Calculated properties

| Compound | Space group | Case | Theory | Remark | Result | measured |
|---|---|---|---|---|---|---|
| MnP-type PdSi | - | - | PBEsol | - | average volume per atom 14.5 Å^3/atom | volume = 14.65 Å³/atom (diffraction) |
| eta-AuSn4 | Ccce | - | rev-vdW-DF2 | - | electronic DOS in a window of about ±0.2 eV centered on the Fermi energy 0.468 states/eV per atom | - |
| Zr2InC MAX phase | - | (10-10) facet, 5.8 Å thick | r2SCAN | - | electronic DOS in a window of about ±0.2 eV centered on the Fermi energy 0.752 states/eV per atom | - |
| SrTe | - | (110)-oriented film, around 9 angstroms thick, outermost strontium swapped out for barium | PBEsol | - | ⟨dNN⟩ 3.289 angstrom; distance between the outermost atomic planes 7.240 angstrom; nearest-neighbor distance between a substituted site and the rest of the film 3.309 angstrom | - |
| PtCoGeSi | P4mm | (110) surface, 9.3 Å film | LDA | - | electronic DOS in a window of about ±0.2 eV centered on the Fermi energy 0.674 states/eV per atom | - |
| Pb4Sn2SeSTe4 | Cm | - | r2SCAN | - | CBM effective mass 0.18 m_e | - |
| wurtzite ZnSe | P63mc | (10-10) facet, 10.5 Å thick | r2SCAN | - | surface energy σ 0.38 J/m2 | ZnSe (F-43m): surface energy = 0.6 J/m² ((110) face, fracture energy, fracture experiments) |
| Sn3SSe2 | P-3m1 | neutral Sn-on-S antisite defect, 24-atom supercell, elemental reference states | PBEsol | doubtful | energy of formation 1.89 eV | - |